Compound & Space group & Case & Theory & Calculated VBM–CBM gap [eV] & measured \\
\hline
Al$_{2}$GaAs$_{3}$ & C222, orthorhombic & - & DSH & 2.18 & - \\
Ba2Nb2O7 & C2/m & +3% uniaxial strain along [010], other dimensions held & evGW0@r2SCAN & 5.95 & - \\
Pb2SrS3 & Immm & - & DD-PBE0 & 2.00 & - \\
N$_{2}$SeS$_{2}$O$_{2}$ & C2/c, monoclinic & pressure: 0.5 GPa & r2SCAN+D3(BJ) & 1.62 & - \\
Pb$_{3}$CdTe$_{4}$ & Pmm2, orthorhombic & - & SCAN & 0.22 & - \\
InBP$_{2}$ & R3m, rhombohedral & - & HSE12s & 0.55 & - \\
Zr2GeSiO8 & I-4 & - & HSE06 & 5.92 & - \\
ZnLi$_{2}$GeS$_{4}$ & I$\bar{4}$2m, tetragonal & constrained to the Li$_{2}$ZnGeSe$_{4}$ lattice & DD-PBE0 & 3.25 & unstrained ZnLi2GeS4 (α, orthorhombic): band gap 4.07 eV \\
HgTl2PbBr4 & C2/m & -1.5% biaxial strain in the (010) plane & HSE06 & 2.43 & - \\
RhCuIr$_{2}$Ba$_{2}$B$_{4}$ & C222, orthorhombic & - & SCAN+rVV10 & 0.00 & - \\
Föppl-structure LiO & - & - & HSE06 & 4.23 & optical gap 3.0 eV (powder, 295 K, UV/Vis diffuse reflectance) \\
Sn$_{2}$HfSe$_{6}$ & C2/m, monoclinic & - & LDA & 0.00 & - \\